We ran OFR2 on face-centered cubic Al (uniaxial strain ∥ [111]: -2.4%) (remark: doubtful: the k-mesh, or the interpolation on it, may be too coarse) and found that its V/N is 15.6 Å3/atom. Experiment gives unstrained Al (Fm-3m) a volume of 16.41 Å³/atom (diffraction). When ordered CaHf0.5Zr0.5Sb0.5P1.5 (No. 6) is calculated with LAK, the electronic DOS in a window of about ±0.4 eV centered on the Fermi energy is 0.146 states/eV per atom. When vanadium molybdenum germanide (V3Mo3Ge2) (No. 155) is calculated with DFT (PBEsol), the electronic DOS in a window of about ±0.2 eV centered on the Fermi energy is 0.415 states/eV per atom, the G_Hill is 126.8 GPa, the Hill Young's modulus EH is 321.9 GPa, the C11 is 397.1 GPa, the C12 is 148.4 GPa and the C13 is 154.3 GPa. We ran HSEsol on cesium sodium zinc fluoride (Cs2NaZnF6) (No. 225) (at p = 4 GPa) and found that its theoretical energy gap is 0.00 eV.